tetragonal Mn1 O4 Sr2 [I4/mmm]
functional: GGA-PBEsol
remark: not the ground state
largest atomic spin magnetic moment: 2.593 μ_B
experiment: ordered moment 2.42 μB (K2NiF4 type, for Mn, along c, neutron diffraction)

rhombohedral B2 Ga1 In2 P5 [R3m]
functional: r²SCAN
average volume per atom: 18.8 Å3/atom

Hf2TaNbC4 [Imma], Imma order with 46% unlike pairs
functional: WC
DOS near EF (about ±0.4 eV): 0.282 states/eV per atom

tetragonal Hg1 Pb2 Sn1 Te4 [P4/mmm]
functional: GGA-PBEsol
remark: without LO-TO splitting
maximum zone-center phonon frequency (no LO-TO splitting): 116 cm⁻¹

trigonal Al1 Ga1 In1 P3 [P3m1], +2.25% biaxial strain parallel to (112̄0)
functional: GGA-PBEsol
average volume per atom: 22.6 Å3/atom

tetragonal Ge2 O6 Ti1 Zr1 [I4mm]
functional: GGA-PBEsol
remark: doubtful
unit-cell parameter c: 9.107 Å

orthorhombic As3 Bi1 Ga4 [Pmm2], +0.75% biaxial strain parallel to (001)
functional: SevenNet-0 (machine-learned potential)
energy relative to the unstrained structure: 0.529 meV/atom
direction-averaged in-plane stress σip (positive for tension): 0.428 GPa

tetragonal O6 Pb2 Sn1 Ti1 [P4/mmm]
functional: PBE+U
calculated lowest direct band-gap energy E_dir: 2.171 eV

SnGe3Se2Te2 [Pm], -1.5% biaxial strain in the (001) plane
functional: rev-vdW-DF2
longest Sn–neighbour distance in the first coordination sphere: 2.826 Å
εzz (z normal to the (001) plane): 0.875 %

HfWC [P3m1]
functional: vdW-DF2
lowest zone-centre optic mode frequency (negative when imaginary): 100.6 cm⁻¹

6H-SiC [P63mc], started as P63mc
functional: HSEsol
calculated Eg: 2.90 eV
experiment: band gap 3.0 eV (6H, UV-Vis-NIR transmission)

tetragonal Ga1 Sn1 [I4̄m2]
functional: GGA-PBE
average volume per atom: 24.0 Å3/atom

trigonal C2 Ga1 V1 [P3m1], uniaxial [0001] strain of -0.75%
functional: GGA-PBE
calculated lowest direct band-gap energy E_dir: 1.190 eV

rhombohedral Cs1 La1 S2 [R3̄m], +3% biaxial strain parallel to (0001)
functional: GGA-PBEsol
energy relative to the unstrained structure: 13.45 meV/atom
direction-averaged in-plane stress σip (positive for tension): 2.229 GPa

trigonal Se2 Ta1 Te2 W1 [P3m1], -1.5% biaxial strain parallel to (0001)
functional: PBE+D3(BJ)
energy relative to the unstrained structure: 4.137 meV/atom
direction-averaged in-plane stress σip (positive for tension): -1.993 GPa

trigonal C2 Na2 Pt1 [P3̄m1]
functional: r²SCAN
remark: doubtful
harmonic average of the effective mass of holes over crystal directions: 0.510 m₀

B2 ScRu [Pm3̄m], +2% biaxial strain parallel to (111)
functional: PET-OMAD-S (machine-learned potential)
lowest zone-centre optic mode frequency (negative when imaginary): 202.4 cm⁻¹

monoclinic Co1 Mn2 Ni1 P2 [P2₁/m], shear strain of +1.5% between the [001] and [010] directions
functional: GGA-PBEsol
net spin moment: 0.84 μ_B/atom

monoclinic Hf3 N6 Ta1 Ti2 [C2/m], -4.5% biaxial strain parallel to (001)
functional: r²SCAN
remark: doubtful
energy relative to the unstrained structure: 89.64 meV/atom

trigonal Al2 C1 N1 Ti4 [P3̄m1], -0.5% biaxial strain parallel to (0001)
functional: GGA-PBE
average volume per atom: 13.5 Å3/atom

orthorhombic Hf3 N8 Ti5 [Pmmm]
functional: GGA-PBE
length of lattice vector a: 4.376 Å
cell parameter along the b axis: 4.382 Å
unit-cell parameter c: 8.765 Å
crystal density: 8.761 g/cm³
avg. NN distance rNN: 2.156 Å

Ta2CSi [R-3m]
functional: vdW-DF-cx
DOS near EF (about ±0.2 eV): 0.652 states/eV per atom
Fermi velocity averaged over the Fermi surface: 5.238 10⁵ m/s

orthorhombic Hf1 N4 Ti2 Zr1 [Cmme]
functional: LAK
remark: doubtful: it includes the strain energy of another functional's geometry
E − E(I4̄m2 ordering): -5.291 meV/atom

zinc blende GaSb, uniaxial [001] strain of +2%
functional: GGA-PBEsol
average volume per atom: 28.8 Å3/atom

monoclinic Al4 As2 P1 Sb1 [Pm], -2% biaxial strain parallel to (001)
functional: HSE06@PBE
calculated lowest direct band-gap energy E_dir: 1.112 eV

PbFCl-type SrFBr, uniaxial [110] strain of -3%
functional: r²SCAN
calculated lowest direct band-gap energy E_dir: 5.880 eV

1T-TaSe₂
functional: PBE+D3(BJ)
crystal density: 8.938 g/cm³
avg. NN distance rNN: 2.594 Å
length of lattice vector a: 3.439 Å
unit-cell parameter c: 6.147 Å
minimum nearest-neighbour distance for Ta: 2.594 Å
experiment: density 8.569 g/cm³ (1T), a = 3.47, c = 6.256 Å (3 K, neutron powder diffraction)

IrCo2 [Immm]
functional: PET-OMat-S (machine-learned potential)
ΔHf: 0.04 eV atom⁻¹

orthorhombic Fe1 Mn1 Pd1 [Fmm2]
functional: GGA-PBE
net spin moment: 0.00 μ_B/atom

GaAlAs2 [P3m1]
functional: r²SCAN
calculated Eg: 1.21 eV

ScSbSeTe2 [R3m], -2% biaxial strain in the (0001) plane
functional: PBE+D3(BJ)
average volume per atom: 27.0 Å3/atom

trigonal Nb1 Re1 Se8 W2 [P3m1]
functional: PBE+D3(BJ)
length of lattice vector a: 3.327 Å
unit-cell parameter c: 25.08 Å
crystal density: 8.830 g/cm³
avg. NN distance rNN: 2.544 Å